DFT results

With PBE0, we obtain for In5AlP4Sb2 (P3m1) (-0.75% uniaxial strain along [1-100]) (remark: doubtful) a computed band gap of 0.36 eV. Calculations on Au$_{2}$InAlS$_{2}$Se$_{2}$ (C2) ((010) biaxial strain, ε = -1%) with DFT-PBEsol (remark: without LO-TO splitting) yield a highest zone-center phonon frequency of 454 cm⁻¹. With DFT-PBEsol, we obtain for LaLuCu$_{2}$O$_{2}$Se$_{2}$ (P4mm) ((100) biaxial strain, ε = +2%) an energy relative to the unstrained cell of 6.683 meV/atom and a mean in-plane stress, positive in tension of 3.188 GPa. Calculations on lanthanum nickel antimonide (LaNiSb$_{2}$) (P4/nmm) ((110) biaxial strain, ε = +1%) with r²SCAN+SOC yield a density of states within about 0.2 eV of the Fermi level of 0.630 states/eV per atom, an energy relative to the unstrained cell of 1.798 meV/atom and a mean in-plane stress, positive in tension of 1.143 GPa. Calculations on Na$_{3}$HF$_{2}$ (Immm) (uniaxially strained by +0.8% along [001]) with WC yield a computed smallest direct gap of 5.317 eV. With PET-MAD-S 1.6 (machine-learned potential), we obtain for CaLa2Zn (P4mm) a lowest optical phonon at the zone centre (negative if imaginary) of 57.43 cm⁻¹. Calculations on D03 Fe$_{3}$Ge (ε = +2.4% along [111], all other strain components zero) with DFT-PBEsol yield a net magnetic moment of 1.30 μB per atom. Experiment gives unstrained Fe3Ge (Fm-3m) a saturation moment per atom of 1.323 μB (saturation magnetisation). With MACE-MPA-0 (machine-learned potential), we obtain for Cu$_{2}$SiS$_{3}$ (Imm2) (remark: without LO-TO splitting) a highest zone-center phonon frequency of 512 cm⁻¹. With r²SCAN+rVV10, we obtain for BaZrO3 (P63/mmc) a formation energy of -3.60 eV per atom. In experiments on BaZrO3 (cubic perovskite, Pm-3m), the formation enthalpy is -1779 kJ/mol, or -3.688 eV/atom (powder, 298.15 K, bomb calorimetry). Calculations on Mg7S3Te4 (Imm2) with DFT-HSE06 yield a computed band gap of 2.57 eV. Calculations on GeSnSSe (R$\bar{3}$m) with HSE03 yield a volume of 23.3 Å³ per atom. With BLYP, we obtain for zirconium ruthenium silicide (ZrRu$_{2}$Si) (Fm$\bar{3}$m) (uniaxially strained by -1% along [001]) an energy relative to the unstrained cell of 1.453 meV/atom and a uniaxial stress, positive in tension of -2.853 GPa.